Calculations on the cadmium manganese oxide CdMnO2 (space group R-3m) (+2.4% (0001) biaxial strain, out-of-plane dimension fixed) with r2SCAN yield a net magnetic moment of 1.2 μB/atom. Calculations on Mn2CuCoGe2 (space group P-6m2) with PBEsol yield a net magnetic moment of 1.0 μB/atom. With PBE, we obtain for intermetallic V2RuFe (space group P4/mmm) a net magnetic moment of 0.3 μB/atom. Calculations on intermetallic Mn3Ag2Cu5 (space group P4/mmm) ((001) plane strained biaxially by +1.6%) with LDA yield a net magnetic moment of 1.1 μB/atom. With PBEsol, we obtain for BaCo2P2 (space group I4/mmm) a net magnetic moment of 0.1 μB/atom. With PBEsol, we obtain for AlCu2Mn Heusler alloy a net magnetic moment of 0.9 μB/atom. Experiment gives it a saturation moment per atom of 1.03 μB (Heusler, 0 K). Calculations on CoNiCu2 (space group Pmm2) (+2% uniaxial strain along [100]) with WC yield a net magnetic moment of 0.5 μB/atom. Calculations on Rb2MnO3 (space group Cmce) with r2SCAN yield a net magnetic moment of 0.5 μB/atom. Calculations on Fe2GeO4 (space group Fd-3m) ((110) plane strained biaxially by +2.4%) with PBEsol yield a net magnetic moment of 1.1 μB/atom. With PBE, we obtain for the barium ruthenium niobium oxide Ba2RuNbO6 (space group P4/mmm) (+3% (001) biaxial strain, out-of-plane dimension fixed) a net magnetic moment of 0.1 μB/atom. Calculations on intermetallic CoFe (space group Cmmm) (pressure: 6 GPa) with r2SCAN yield a net magnetic moment of 2.3 μB/atom. Experimentally, CoFe (Pm-3m) has a net moment of 2.42 μB/atom (at room temperature, by vibrating sample magnetometry, on an annealed powder). With r2SCAN, we obtain for intermetallic MgNi2In (space group Fm-3m) (at the lattice parameters of MgAg2In) a net magnetic moment of 0.3 μB/atom. With PBEsol, we obtain for vanadium dioxide (space group P21/c) (at the lattice parameters of HfO2) a net magnetic moment of 0.3 μB/atom. With PBE, we obtain for iron palladium (space group Pm-3m) (remark: not the ground state) a net magnetic moment of 1.7 μB/atom. When Fe0.5Pd0.5 (alloy, Fm-3m) is measured, the saturation moment per atom is 1.586 μB. Calculations on intermetallic Ti3VCo8 (space group R3m) with PBE yield a net magnetic moment of 0.3 μB/atom. Calculations on intermetallic Mn2Fe2PtNi5 (space group P4mm) (+1% uniaxial deformation along [001], cell otherwise fixed) with r2SCAN+rVV10 yield a net magnetic moment of 1.8 μB/atom. With r2SCAN, we obtain for the iron nickel oxide FeNiO2 (space group P3m1) a net magnetic moment of 1.5 μB/atom. With PBEsol, we obtain for intermetallic MnCoGa2 (space group Fm-3m) a net magnetic moment of 0.4 μB/atom. Measurements on it find a saturation moment per atom of 0.335 μB (5 K, magnetometry). Calculations on intermetallic BeFeNi2 (space group P4/mmm) with LDA yield a net magnetic moment of 0.8 μB/atom. With PBE+D3(BJ), we obtain for the molybdenum rhenium telluride MoReTe4 (space group P-6m2) (pressure: 4.5 GPa) a net magnetic moment of 0.0 μB/atom. With PBEsol, we obtain for a 2D sheet of lead chromium tungsten telluride Pb2CrWTe6 a net magnetic moment of 0.2 μB/atom. With PBE+U, we obtain for the nickel thallium oxide Ni3TlO4 (space group I4/m) a net magnetic moment of 0.0 μB/atom. With PBEsol, we obtain for intermetallic W4CoCu (space group R-3m) a net magnetic moment of 0.2 μB/atom. Calculations on Cu3Au-type Ni3Pt with r2SCAN yield a net magnetic moment of 0.7 μB/atom. When Ni3Pt (Pm-3m) is measured, the saturation moment per atom is 0.415 μB (Cu3Au type, 0 K, ordered state). With r2SCAN, we obtain for NiAs-type manganese telluride (uniaxial strain ∥ [0001]: -3%) a net magnetic moment of 0.0 μB/atom. With PBE, we obtain for A15 vanadium-gallium (+2% (001) biaxial strain, out-of-plane dimension fixed) (remark: doubtful) a net magnetic moment of 0.1 μB/atom. Calculations on the calcium manganese copper oxide Ca2Mn2CuO5 (space group Cmmm) with r2SCAN yield a net magnetic moment of 0.0 μB/atom. With PBE, we obtain for Ni4Ta4Ge7 (space group I4/mmm) a net magnetic moment of 0.0 μB/atom. Calculations on CdMnSeTe (space group Cm) with PBEsol yield a net magnetic moment of 0.0 μB/atom. With AM05, we obtain for the niobium molybdenum chromium nitride NbMo2CrN4 (space group P2/m) ((100) plane strained biaxially by -1.5%) a net magnetic moment of 0.0 μB/atom. Calculations on NiPt (space group R-3m) with LDA yield a net magnetic moment of 0.4 μB/atom. Measurements on Ni0.5Pt0.5 (alloy, Fm-3m) find a saturation moment per atom of 0.22 μB (average moment per atom). Calculations on cubic perovskite lanthanum cobaltite (pressure: 7.5 GPa) with r2SCAN (remark: doubtful) yield a net magnetic moment of 0.3 μB/atom. When LaCoO3 (phase not stated) is measured, the saturation moment per atom is 0.12 μB (10 K, tensile-strained epitaxial film on LSAT(110), magnetization curve).